DFT results

Experimentally, VBO3 (R-3c) has a volume of 8.64 Å³/atom (diffraction). With vdW-DF-cx, we obtain for calcite-type vanadium borate a V/N of 8.8 Å^3/atom.